Simulation summary

When Ag2Te2Se [C2/m] (+2.4% [100]/[010] shear strain) is calculated with HSE06, the calculated band gap is 0.0 eV.

When PtCoO2 [R-3m] (+4.5% shear strain between [1-100] and [11-20]) is calculated with BEEF-vdW, the calculated band gap is 0.0 eV. As measured, unstrained PtCoO2 (delafossite 3R, R-3m) has a band gap of 0 eV (metallic, no gap).